First-principles data

| Compound | Space group | System | Theory | Remark | Result | experiment |
|---|---|---|---|---|---|---|
| LaHfCo10 | Pmmm | neutral Co vacancy (site 3 of 5), 24-atom cell | r²SCAN | - | average outward breathing displacement of the defect's nearest neighbours -0.030 Å; max. displacement of host atoms 0.212 Å | - |
| SrGe2I6 | C2/m | - | rev-vdW-DF2 | without LO-TO splitting | top zone-centre optical mode 160 cm^-1 | - |
| ordered Cd0.4Zn0.6S0.8Se0.2 | Imm2 | (100) surface plane, film 7.9 angstroms in thickness | r²SCAN | - | valence band maximum below the vacuum level 6.12 eV | - |
| CoRh2W | - | (100)-oriented film, approximately 8 Å in thickness, {0001}-oriented in the parent hexagonal frame, molybdenum in place of the outermost cobalt | r²SCAN | - | calculated band-gap energy 0.00 eV | - |
| GeSeTe | Pmm2 | two-dimensional crystal, 1L | LDA | - | cleavage energy 0.41 J m-2 | - |
| GaTa3C | Cmcm | Hf_Ta defect (15-fold site), on 1 of 18 sublattice sites | r²SCAN | - | D(E) averaged from about 0.4 eV below to about 0.4 eV above E_F 0.356 states/eV per atom | - |
| AlCo2Sc | Pm-3m | - | PBEsol+DMFT | - | largest persistent d-electron local moment in the paramagnet 0.163 μB; largest unscreened (instantaneous) d-shell local moment 1.376 μB; mass enhancement m*/m 1.483 | - |
| VBaAs2O8 | C2/m | (100) surface plane, film 8.2 angstroms in thickness | HSE12s | - | calculated band-gap energy 2.17 eV | - |
| BiY4La4Sb3 | I4mm | - | HISS | - | calculated band-gap energy 0.00 eV | - |
| MnAt2 | C2/m | - | rVV10 | - | maximum local spin moment 4.483 μB | - |
| Cd3S2Se | R3 | Sb substituting for Se (site 2 of 2), 1 in 4 | vdW-DF2 | doubtful: the moment doesn't fit the electron count, so bands are partly filled on this k-mesh | cell spin magnetic moment 0.751 μB; maximum local spin moment 0.159 μB | - |
| Ni2Co7Fe | P3m1 | - | PBEsol | - | cell length a 2.455 Å; unit-cell parameter c 19.98 Å | - |
| ordered RbBe4As0.5P2.5 | P2/m | - | CAM-B3LYP | doubtful: it includes the strain energy of another functional's geometry | formation energy referenced to the R-3m phases of RbBe4P3 and RbBe4As3 -1.304 meV/atom | - |
| Cs2RuCl6 (caesium hexachlororuthenate(IV)) | Fm-3m | (110) surface plane, film 10.7 angstroms in thickness | r²SCAN | doubtful: the reference from which the result counts may be unsound | surface energy γ 0.09 J m-2 | - |
| SrLaIr | P3m1 | neutral Ir vacancy, 27-atom cell, from the pure elements | GAM | doubtful: it includes the strain energy of another functional's geometry | formation energy E_f -0.14 eV | - |
| PbIn2ThTe4 | P2/m | Br_Te defect (next to 3 In, 2 Pb and 1 Th), on 1 of 16 sublattice sites | HSE06 | doubtful: a hybrid seldom loses a moment, so this one has probably kept a false state from its start | calculated maximum gap around the Fermi energy 0.832 eV; calculated E_LUMO − E_HOMO 0.000 eV; cell spin magnetic moment 0.000 μB; maximum local spin moment 0.000 μB | - |
| gamma′-gallium monoselenide | - | - | rVV10 | doubtful: it relaxed to a cell whose proportions differ from the given one's by over 8% | average volume per atom 25.8 A^3/atom | GaSe (P63/mmc): volume = 24.24 Å³/atom (diffraction) |
| SnPd5Se2 | I4/mmm | two-dimensional crystal, 1L | rev-vdW-DF2 | - | electron work function 4.75 eV | - |
| ordered Hf0.5Zr0.5NiGe2 | P4mm | Y_Zr defect, on 1 of 4 sublattice sites | MACE-MPA-0 (machine-learned potential) | - | substitutional energy 0.19 eV | - |
| Ba5Sb4 | Cmce | (001) surface plane, film 9.0 angstroms in thickness | PBEsol | - | valence band maximum below the vacuum level 2.70 eV | - |
| 1T-tantalum disulphide | - | Ru_Ta defect, on 1 of 9 sublattice sites | rVV10 | - | D(E) averaged from about 0.4 eV below to about 0.4 eV above E_F 0.414 states/eV per atom | - |
| Sn3TaS2Se6 | P3m1 | S_Se^× defect (site 5 of 6), 36 atoms per supercell, pure elements as reference | rVV10 | - | formation energy E_f -0.35 eV | - |
| Ca2Pd3 | P4/mbm | (100) surface, 10.5 Å film | r²SCAN | - | surface energy γ 1.03 J m-2 | - |
| IrV2C | R3m | (11-20) surface plane, film 8.5 angstroms in thickness | HSE06 | - | D(E) averaged from about 0.2 eV below to about 0.2 eV above E_F 0.534 states/eV per atom | - |